rev-vdW-DF2 run on cubic AlAgLi2 (space group F-43m) finished: ΔE_f = -0.26 eV/atom
LDA run on monoclinic Ni2PdPtSi4 (space group Pm), -2% biaxial strain in the (010) plane finished: unit-cell edge length a = 5.179 Å, b-axis length = 3.513 Å, c lattice constant = 5.664 Å, D_calc = 8.562 g cm⁻³, mean nearest-neighbour (NN) spacing = 2.299 Å, shortest Pd–neighbor distance in the first coordination shell = 2.401 Å
PBEsol run on monoclinic AuInS3 (space group Cc), +1.5% biaxial strain in the (001) plane finished: energy difference ΔE with respect to the unstrained lattice = 1.013 meV atom⁻¹, average in-plane normal stress (+ tensile, − compressive) = 0.664 GPa
PBEsol run on Ti2N2O (space group Cmc21) finished: ΔE_f = -1.85 eV/atom
PBE run on Ru2ZrN3 (space group P-3m1) finished: volume = 11.1 Å³/atom
WC run on Cs2PdI6 (space group Fm-3m), on the lattice of Rb2PdI6 (remark: doubtful) finished: modulus of rigidity (Hill average) = 4.90 GPa, isotropic Young's modulus in the Voigt–Reuss–Hill (VRH) scheme = 13.57 GPa, elastic constant C11 = 21.01 GPa, elastic constant C12 = 19.16 GPa, elastic constant C44 = 12.24 GPa, isotropic Poisson ratio (VRH) = 0.386
PBE run on trigonal CaSr2O3 (space group P-3m1), +2.4% biaxial strain in the (0001) plane (remark: without LO-TO splitting) finished: ω_max(Γ) = 433 1/cm
PBE run on cubic HfMg4SiO8 (space group F-43m) (remark: doubtful) finished: directional harmonic mean hole mass ⟨1/m_h*⟩⁻¹ = 2.886 m_0
HSE06@PBE run on rhombohedral HfAl2BaO6 (space group R32), at 12 GPa finished: theoretical minimum direct energy gap = 5.147 eV
revPBE run on NiAg (space group P-6m2) finished: elastic constant C13 = 72.06 GPa, elastic constant C33 = 208.3 GPa, elastic constant C44 = 35.92 GPa, isotropic Poisson ratio (VRH) = 0.341, polycrystalline longitudinal sound velocity = 4.426 km s⁻¹, polycrystalline transverse sound velocity = 2.172 km s⁻¹
r2SCAN run on Si5C4Ge (space group P3m1) finished: volume = 13.0 Å³/atom
PBE0@PBE run on rhombohedral LuRbAsI (space group R3m) finished: theoretical electronic band gap = 3.41 eV
PBEsol run on tetragonal CrN (chromium(III) nitride) (space group I4/mmm) (remark: doubtful) finished: density of states within about 0.4 eV of the Fermi energy = 0.614 states/eV per atom
PBEsol run on tetragonal AuHf2 (space group I4/mmm) finished: lowest q = 0 optical phonon frequency ν_opt (minus sign if imaginary) = 94.85 1/cm
PBEsol run on Nb2PdS6, ultrathin sheet finished: vacuum work function = 5.68 eV
PBE run on orthorhombic NiPtGe2 (space group Pmc21), -2.4% biaxial strain in the (001) plane finished: longest Ni bond length in the first coordination shell = 2.546 Å, strain perpendicular to the (001) plane = 2.994 %
PBE run on orthorhombic CdPb3S4 (space group Pmmm) (remark: without LO-TO splitting) finished: ω_max(Γ) = 241 1/cm
PET-OMat-S (machine-learned potential) run on cubic Sn2Au (space group Fm-3m) finished: volume = 26.1 Å³/atom; vs experiment: Sn2Au (Pbca): volume = 23.72 Å³/atom (diffraction)
HSE06@PBE run on monoclinic KSbO2 (space group C2/c) finished: theoretical minimum direct energy gap = 2.869 eV
PBE run on tetragonal SiZrO4 (space group I-4m2), -3.6% biaxial strain in the (001) plane finished: energy difference ΔE with respect to the unstrained lattice = 29.41 meV atom⁻¹, average in-plane normal stress (+ tensile, − compressive) = -11.48 GPa
PBEsol run on B1 caesium fluoride finished: unit-cell edge length a = 5.944 Å, D_calc = 4.804 g cm⁻³, mean nearest-neighbour (NN) spacing = 2.972 Å, shortest F–neighbor distance in the first coordination shell = 2.972 Å, longest F bond length in the first coordination shell = 2.972 Å; vs experiment: a = 6.01 Å (rock-salt, 298 K), density = 4.64 g/cm³ (single crystal)
PBE run on orthorhombic GaAlSc3N5 (space group Imm2), +2.25% biaxial strain in the (010) plane finished: longest Ga bond length in the first coordination shell = 2.236 Å, strain perpendicular to the (010) plane = -1.599 %
r2SCAN run on monoclinic Sc2MgGeO6 (space group P21/c), at 15 GPa finished: total (electronic + ionic) dielectric constant = 16.6
PET-MAD-S 1.6 (machine-learned potential) run on LaNi2P2 (space group I4/mmm), +1% uniaxial strain along [110] (remark: doubtful: it relaxed to a cell whose proportions differ from the given one's by over 8%) finished: volume = 15.8 Å³/atom; vs experiment: unstrained LaNi2P2 (I4/mmm): volume = 15.47 Å³/atom (diffraction)